Formula	Symmetry	Case	lab value	Method	Remark	Result
BaNi3Co2O10	Cmcm	no spin	-	r²SCAN+U+rVV10	-	atomic volume 13.0 Å3/atom
PbSnNb$_2$S$_4$	No. 164	(0001) facet	-	r²SCAN+rVV10	-	electron work function 6.08 eV
NdWN$_3$	No. 29	-	-	DFT (r2SCAN)	-	D$_{calc}$ 9.72 g/cm3; decomposition energy ΔE$_d$ (compound minus competing phases) -69 meV per atom
MgAl$_6$As$_4$Se$_4$	No. 121	-	-	G0W0 from r²SCAN (with r²SCAN's spin-orbit coupling added)	-	computed direct bandgap E$_g$,dir (G0W0 with SOC) 3.00 eV; lowest direct bandgap relative to the fundamental bandgap (one-shot GW with spin-orbit interaction) 0.00 eV
TiTaFeCoAs2	Pmn21	-	-	DFT (r2SCAN)	-	bulk modulus B 193 GPa
La$_6$Zn$_4$O$_{13}$	No. 1	-	-	r²SCAN+U	-	computed VBM–CBM gap 1.78 eV
Ca4TiSn3O12	R-3	-	-	MS2	-	magnetic moment per atom 0.00 μ_B/atom
RaSn$_2$Se$_5$	No. 55	(110) facet	-	r²SCAN+rVV10	may be polar	specific surface energy 0.50 J/m²
NaGaSe$_2$	No. 140	-	-	DFT (r2SCAN)	-	D$_{calc}$ 4.49 g/cm3; decomposition energy ΔE$_d$ (compound minus competing phases) 21 meV per atom; atomisation energy per atom 3.24 eV atom⁻¹
Zn$_3$O$_2$(CO$_3$)	No. 189	spin-restricted	-	r²SCAN+rVV10	-	heat of formation -1.44 eV atom⁻¹
h-BN-type zinc(II) oxide	No. 194	-	ZnO (adamantine, P63mc): band gap 3.3 eV (300 K); ZnO (zincite, P63mc): density 5.68 g/cm³ (specific gravity)	hybrid DFT (HSE06)	-	computed minimum vertical gap between the valence and conduction bands 2.77 eV; D$_{calc}$ 5.92 g/cm3; decomposition energy ΔE$_d$ (compound minus competing phases) 66 meV per atom
MnFe$_5$Si$_4$	No. 12	-	-	DFT (r2SCAN)	-	largest atomic magnetic moment 2.89 μB; magnetic polarization J 0.00 T; magnitude of the spin polarization at the Fermi level 0.00 %; energy advantage of parallel spin alignment over the best alternative arrangement -69 meV per magnetic atom
Ti(SO$_4$)(OH)$_2$	No. 2	-	-	G0W0 from r²SCAN	-	minimum direct G0W0 band gap (r2SCAN starting point) 5.89 eV; difference between the direct and fundamental band gaps (G0W0 from r2SCAN) 0.06 eV
CuHTe	No. 198	-	-	hybrid DFT (HSE06)	-	computed VBM–CBM gap 2.23 eV
CeCoSi$_2$	No. 63	-	-	DFT (r2SCAN)	-	atomic volume 16.6 Å3/atom
Ag$_2$BeGeS$_4$	No. 82	-	-	hybrid DFT (HSE06)	-	computed minimum vertical gap between the valence and conduction bands 2.70 eV; D$_{calc}$ 4.45 g/cm3
Cs$_3$Ag$_2$H$_4$Br$_4$F$_5$	No. 111	(103) facet	-	r²SCAN+rVV10	-	specific surface energy 0.26 J/m²
ScNb$_3$C$_4$	No. 65	(010) facet	-	DFT (r2SCAN)	-	specific surface energy 1.58 J/m²
ZnGeI$_2$Br$_4$	No. 15	-	-	hybrid DFT (HSE06)	-	computed VBM–CBM gap 3.64 eV
Nb2Mo3Te10	C2/m	-	-	r²SCAN+D4	-	computed VBM–CBM gap 0.00 eV
alpha-zinc diphosphide	-	-	smallest direct gap 2.46 eV (at an unstated temperature)	hybrid DFT (HSE06)	-	computed minimum vertical gap between the valence and conduction bands 2.27 eV
BaZnS$_2$	No. 62	Sb$_{S}$	-	r²SCAN, against HSE06's band edges	-	defect donor level below the conduction band edge 2.05 eV; ionisation energy E$_A$ of the antimony acceptor measured from the valence-band edge 1.49 eV; trap depth of the deepest defect level, relative to the nearest band edge 1.39 eV
LuAuO2	P63/mmc	-	-	DFT (r2SCAN)	-	magnetic moment per atom 0.00 μ_B/atom
tungsten dioxide	No. 136	-	WO2 (monoclinic, P21/c): formation enthalpy -2.037 eV/atom (298 K)	r²SCAN+U	-	heat of formation -1.99 eV atom⁻¹
Mg$_3$Hf$_5$O$_{13}$	No. 1	-	-	hybrid DFT (HSE06)	-	computed VBM–CBM gap 6.14 eV
LuZr$_2$TaPbC$_3$	No. 186	-	-	DFT (r2SCAN)	-	D$_{calc}$ 10.46 g/cm3; atomisation energy per atom 6.99 eV atom⁻¹; DOS(E$_F$) 0.291 per eV per atom
Hg3CrO6	R3m	-	-	hybrid DFT (HSE06)	-	computed minimum vertical gap between the valence and conduction bands 3.02 eV
Bi$_5$Ir$_3$Mo$_{12}$O$_{48}$	No. 146	-	-	DFT (r2SCAN)	-	magnetic moment per atom 0.00 μ_B/atom
HfSn$_2$O$_6$	No. 136	-	-	evGW0 from r²SCAN	-	smallest direct gap from eigenvalue self-consistent GW0 4.88 eV
La$_4$NiAg	No. 216	-	-	DFT (r2SCAN)	-	magnetic moment per atom 0.00 μ_B/atom
Ca3SiO	Pm-3m	(100) surface	-	DFT-PBEsol	-	specific surface energy 1.01 J/m²
K$_8$Mg$_7$InOF$_{23}$	No. 99	-	-	r²SCAN+rVV10	-	magnetic moment per atom 0.00 μ_B/atom